With DFT-r2SCAN, we obtain for Ba3Ti3O6(BO3)2 (P31m) a mean atomic volume of 12.9 Å3/atom. Experimentally, Ba3Ti3O6(BO3)2 (P-62m) has a volume of 13.03 Å³/atom (diffraction).
With HSE06+D3, we obtain for Nd2O2Se (P-3m1) a density of 7.05 g/cm³ and a ΔE vs. competing phases of -121 meV/atom.
With r²SCAN+rVV10, we obtain for BaNd2S4 (Pnma) an E_f of -2.46 eV per atom.
Calculations on ScNb2O6 (P21/c) with r²SCAN+rVV10 yield a density of 5.11 g/cm³, a ΔE vs. competing phases of 48 meV/atom, an E_coh of 7.02 eV per atom and an electronic DOS g(E_F) of 0.33 per eV per atom.
Calculations on the (21-30) surface of Zr5Al3C (P63/mcm) with DFT-r2SCAN yield a WF of 4.44 eV.
With Meep, on r²SCAN, we obtain for Mn6AlSi (P4/mmm) a 365 nm extinction ratio as a wire-grid polarizer of 32.3 dB and an optical transmission through the wire-grid polarizer (WGP) at 365 nm of 65 %.
With DFT-r2SCAN, we obtain for Hf4CN3 (R-3m) a shear modulus μ of 180 GPa and a Young's modulus E of 443 GPa.
With DFT-HSE06, we obtain for Ba3AlO5 (Pnma) a computed VBM–CBM gap of 1.79 eV.
With Boltzmann transport with scattering in proportion to the density of states (r²SCAN's bands fitted to HSE06's, with spin-orbit coupling), we obtain for CdInAlTe4 (I-4) (temperature: 900, bands: hse06, doping: 19) a Seebeck coefficient at 900 K and an electron concentration of 10¹⁹ cm⁻³ (scattering rate proportional to the DOS) of -329 μV/K and a Seebeck coefficient α at n_h = 10¹⁹ cm⁻³ and T = 900 K with relaxation time τ ∝ 1/DOS of 358 μV/K.
Calculations on La4BiSe3 (Pmmm) with DFT-r2SCAN yield an electrical resistivity at 300 K of 36.4 μΩ-cm.
With r²SCAN+rVV10, we obtain for Ag2CdGeTe3S (Cm) a magnetic moment per atom of 0.00 μ_B/atom.
With revTPSS, we obtain for MoZn3 (Pm-3m) a density of 8.82 g/cm³ and an electronic DOS g(E_F) of 0.23 per eV per atom.
Calculations on V2GaC (P63/mmc) with r²SCAN, from the Fermi surface yield an average Drude plasma frequency of 4.01 eV.
Calculations on Cu2CdGeSe2S2 (Pmn21) with DFT-HSE06 yield a computed minimum direct band gap of 1.19 eV.
With DFT-r2SCAN, we obtain for Bi6IrO12 (R-3) a mean atomic volume of 15.2 Å3/atom.
With r²SCAN+rVV10, we obtain for Sc2BiSe (P63/mmc) a lowest zone-center optical phonon frequency of 61 cm-1 and a highest Γ-point phonon frequency without LO–TO splitting of 245 cm-1.
With r²SCAN with independent particles and r²SCAN0's gap, at long wavelengths, we obtain for X1-La2SiO5 (gap: own, wavelength: 589, thickness: 500) a n(0) (IPA) of 1.802 and an independent-particle birefringence Δn in the long-wavelength limit of 0.026. In the lab, it shows a refractive index of 1.875 (at 589 nm, greatest principal value).
With DFT-r2SCAN, we obtain for the (011) surface of Ge3Si13 (P1) (remark: may be polar) a surface energy σ of 1.52 J/m².
With DFT-r2SCAN, we obtain for ScZr3N4 (Pm-3m) a r2SCAN resistivity of a square wire of width 8 nm at 300 K of 20.2 μΩ-cm.
Calculations on Al5Sb3Te3 (Cm) with DFT-r2SCAN yield a density of 4.34 g/cm³, a ΔE vs. competing phases of 23 meV/atom and an E_coh of 3.33 eV per atom.
With Meep, on r²SCAN+rVV10 with the gap of HSE06, we obtain for CaTa4O11 (P6322) a metalens zone efficiency at 633 nm of 33.1 %.
With r²SCAN with independent particles and HSE06's gap, where absorption reaches 1 per μm, we obtain for Li5AsS4Br2 (Amm2) (remark: by direct transitions alone, 0.33 eV above the indirect gap) a photon energy at α = 1 × 10⁴ cm⁻¹ of 3.54 eV.
With DFT-PBEsol, we obtain for ZnTi5N6 (C2/m) an E_f of -1.56 eV per atom.
With DFT-r2SCAN, we obtain for ScCrC2 (Pmmn) a highest Γ-point phonon frequency without LO–TO splitting of 1001 cm-1, a frequency of the lowest-lying optical mode of 158 cm-1 and an RMS phonon frequency of 472 cm-1.
Calculations on Ga2AlTe3 (C2/m) (temperature: 600, bands: hse06, carriers: holes, doping: 19) with strained cells' levels (r²SCAN, without spin-orbit coupling) yield a deformation potential constant for holes of 2.0 eV.
With r²SCAN+U, we obtain for Na2CoV2O7 (P-421m) an E_f of -2.19 eV per atom.
Calculations on the (001) surface of Cu2In2Te3S (C2) with r²SCAN+rVV10 yield a surface energy σ of 0.57 J/m².
Calculations on chalcopyrite MgGeAs2 with DFT-r2SCAN yield a mean atomic volume of 24.6 Å3/atom.
Calculations on Al2GeS (I-42d) (temperature: 600, carriers: holes, doping: 19) with r²SCAN's bands with HSE06's correction to the gap (with spin-orbit coupling) yield a computed band gap in the presence of spin-orbit coupling of 1.77 eV.
Calculations on Bi4SnTe7 (P-3m1) (temperature: 600, bands: hse06, doping: 20) with r²SCAN's bands fitted to HSE06's (with spin-orbit coupling) yield a signed HSE06+SOC energy gap of the underlying bands (negative = overlap) of 0.11 eV.
Calculations on As4Te3S3 (P21/m) with r²SCAN+rVV10 yield a mean atomic volume of 26.1 Å3/atom.
With DFT-r2SCAN, we obtain for AgAl5Se8 (P-42m) a shear modulus μ of 19 GPa and a Young's modulus E of 50 GPa.